First-principles data

At the HSE06 level, gamma-TeO2 shows a lattice constant a of 4.487 Å, a lattice constant b of 4.937 Å, a lattice constant c of 8.906 Å, a density of 5.373 g/cm³, a mean distance to the nearest neighbour of 1.862 Å and a shortest distance between two atoms of 1.849 Å. As measured, it has a = 4.351, b = 4.898, c = 8.576 Å (diffraction, on the paper's own axes). As measured, TeO2 (paratellurite, P41212) has a density of 5.99 g/cm³ (298 K).

At the r²SCAN level, Mn3B4 (Immm) shows a lattice constant a of 2.942 Å, a lattice constant b of 3.005 Å, a lattice constant c of 12.87 Å, a density of 6.070 g/cm³, a mean distance to the nearest neighbour of 1.935 Å and a shortest distance between two atoms of 1.714 Å. Measurements on Mn3B4 (Immm) find a = 2.96, b = 3.032, c = 12.86 Å (diffraction, on the paper's own axes) and a density of 5.99 g/cm³ (X-ray density).

At the r²SCAN level, antimony incorporated on the silicon sublattice (Sb_Si) in Sr3SiO5 (P4/ncc) (1 in 4) shows a lattice constant a of 7.009 Å, a lattice constant c of 11.06 Å, a mean distance from the doped site to its 4 nearest neighbours of 1.943 Å and a change in volume per atom of 3.982 %.

At the HSE06 level, CaAlSiN3 (P2_1) shows a lattice constant a of 5.645 Å, a lattice constant b of 5.035 Å, a lattice constant c of 5.662 Å, a density of 3.257 g/cm³, a mean distance to the nearest neighbour of 1.867 Å and a β of the conventional cell of 119.6 °. In the lab, CaAlSiN3 (Cmc21) shows a density of 3.26 g/cm³ (Eu2+-activated phosphor).

According to r²SCAN, Te substituting for Ge in kesterite Cu2ZnGeS4 (I-4) (1 in 5) has a lattice constant a of 5.338 Å, a lattice constant c of 10.65 Å, a mean distance from the doped site to its 4 nearest neighbours of 2.585 Å and a change in volume per atom of 2.335 %.

At the r²SCAN level, Ca3MnNiO6 (R-3c) (remark: not the ground state) shows a lattice constant a of 9.104 Å and a lattice constant c of 10.49 Å. As measured, it has a = 9.096, c = 10.567 Å (K4CdCl6 type).

At the r²SCAN level, Zn substituting for Cd in Pt3CdO6 (Cmmm) (1 in 4) shows a lattice constant a of 7.199 Å, a lattice constant b of 10.12 Å, a lattice constant c of 3.186 Å, a mean distance from the doped site to its 8 nearest neighbours of 2.316 Å and a change in volume per atom of -1.089 %.

According to r²SCAN+D3(BJ), N substituting for S (site 6 of 6) in HfTiS3Se (Cm) (1 in 18) has a lattice constant a of 13.31 Å, a lattice constant b of 3.528 Å, a lattice constant c of 12.28 Å, a mean distance from the doped site to its 3 nearest neighbours of 1.959 Å and a change in volume per atom of -1.372 %.

According to r²SCAN, sulfur incorporated on the nitrogen sublattice (S_N) (site 2 of 3) in Hf3Zr2TiN6 (P-3m1) (1 in 24) has a lattice constant a of 3.203 Å, a lattice constant c of 15.76 Å, a mean distance from the doped site to its 6 nearest neighbours of 2.472 Å and a change in volume per atom of 2.090 %.

At the r²SCAN level, copper incorporated on the palladium sublattice (Cu_Pd) (site 3 of 3) in Sr2Pd4Ge3Si (P-4m2) (1 in 16) shows a lattice constant a of 4.346 Å, a lattice constant c of 10.26 Å, a mean distance from the doped site to its 5 nearest neighbours of 2.437 Å and a change in volume per atom of -0.577 %.

According to r²SCAN, silicon incorporated on the phosphorus sublattice (Si_P) in KH2CoPO5 (Pmn2_1) (1 in 4) has a lattice constant a of 5.543 Å, a lattice constant b of 8.295 Å, a lattice constant c of 4.756 Å, a mean distance from the doped site to its 4 nearest neighbours of 1.639 Å and a change in volume per atom of -0.115 %.

At the r²SCAN level, arsenic incorporated on the nickel sublattice (As_Ni) (site 2 of 3) in Ba6Ni5O15 (R32) (1 in 5) shows a lattice constant a of 9.985 Å, a lattice constant c of 12.83 Å, a mean distance from the doped site to its 6 nearest neighbours of 1.866 Å and a change in volume per atom of 1.925 %.